Calculated properties

At the DFT-r2SCAN level, LaCuZn (space group P-6m2, no. 187) shows a calculated band gap of 0.00 eV.

At the r2SCAN+rVV10 level, Mg$_5$SnSb$_2$ (space group R-3m, no. 166) shows a formation energy of -0.40 eV/atom.

In experiments on RbCaF3 (Pm-3m), the band gap is 10.9 eV. According to vdW-DF3-opt2, orthorhombic rubidium calcium trifluoride has a calculated band gap of 6.63 eV.

According to DFT-r2SCAN, ordered Zr$_{0.25}$Ti$_{0.75}$H (space group Cmmm, no. 65) (remark: the magnetic order is undecided) has a largest atomic moment of 0.20 μB, a magnetisation of 0.01 T, a size of the spin polarisation at Fermi level of 5 % and a lead of parallel spins over the best other order of 1.1 meV per magnetic atom.

Measurements on ThAs (Fm-3m) find a volume of 26.62 Å³/atom (diffraction). According to r2SCAN+rVV10, rock-salt thorium monoarsenide has a volume of 26.9 Å³/atom.

According to DFT-PBEsol, MgBeSi (space group P-6m2, no. 187) has a volume of 15.2 Å³/atom.

At the r2SCAN+rVV10 level, Sr$_3$PbO$_4$ (space group Pm-3m, no. 221) shows a magnetic moment of 0.00 μB/atom.

According to r2SCAN+rVV10, Cs$_3$ScGe$_3$Cl$_{12}$ (space group R3m, no. 160) has a magnetic moment of 0.00 μB/atom.